Formula & Space group & System & Method & Remark & Volume [Å³ per atom] & measured \\
\hline
TaB4 & P63/mmc & - & HSE06 & - & 8.7 & - \\
CoSi & Pnma & -2.4% biaxial strain in the (001) plane & GFN1-xTB (tight binding) & doubtful: it relaxed to a cell whose proportions differ from the given one's by over 8% & 12.3 & - \\
NiPt3 & Pmmm & - & PBEsol & - & 14.0 & - \\
tetragonal TiTe4 & P4/mcc, no. 124 & - & LAK & - & 31.9 & - \\
tetragonal Mg2Zr2Hg & I4/mmm, no. 139 & - & r2SCAN & - & 21.9 & - \\
cubic ZrNbAl4 & F-43m, no. 216 & - & WC & - & 16.5 & - \\
orthorhombic HfWSi & Pnma, no. 62 & - & r2SCAN & - & 16.4 & - \\
tetragonal SiS2 & I-42d & -0.8% biaxial strain in the (110) plane & r2SCAN & - & 22.1 & unstrained SiS2 (I-42d): volume 21.34 Å³/atom (diffraction) \\
orthorhombic ordered Hf0.5Ti0.5Si & Amm2, no. 38 & - & r2SCAN & - & 15.9 & - \\
monoclinic Pb2CdO2Cl2 & C2/m, no. 12 & - & r²SCAN+rVV10 & - & 21.4 & - \\
rhombohedral ordered Sn0.4Si0.2Ge0.4 & R3m, no. 160 & - & PBEsol & - & 26.7 & - \\
CaCu4Cd & F-43m & - & r2SCAN & - & 15.4 & - \\
YPtSb & F-43m & -1.5% uniaxial strain along [111] & PET-OMAD-S (machine-learned potential) & - & 23.1 & unstrained YPtSb (F-43m): volume 23.05 Å³/atom (diffraction) \\
LiTeF6 & Fm-3m & - & LDA & - & 15.1 & - \\
trigonal Al3As2Sb & P3m1, no. 156 & - & PBEsol & - & 24.9 & - \\
Zr2Pt2GaSb & I-42d & +1.6% uniaxial strain along [110] & r2SCAN & - & 20.9 & - \\
cubic Mg4LaY & F-43m, no. 216 & - & r²SCAN+SOC & - & 27.1 & - \\
monoclinic Ba8Si3GeO16 & Pm, no. 6 & - & HSE06 & - & 16.3 & - \\
monoclinic Mg4Zn2S4TeSe & Cm, no. 8 & - & optB86b-vdW & - & 23.8 & - \\
trigonal Si2Te3 (silicon telluride) & P-31m, no. 162 & - & rVV10 & - & 29.2 & - \\
NbO & P4/nmm & - & PBEsol & - & 11.4 & NbO (Pm-3m): volume 12.44 Å³/atom (diffraction) \\
Zn3S2Te & I-4m2 & -1% uniaxial strain along [001] & PET-OMat-S (machine-learned potential) & - & 23.1 & - \\
trigonal Na6OTe2 & P-3m1, no. 164 & - & r2SCAN & - & 23.1 & - \\
rhombohedral Cs2SnHgBr6 & R-3, no. 148 & +3.6% biaxial strain in the (0001) plane & MACE-MPA-0+D3(BJ) (machine-learned potential) & - & 38.0 & - \\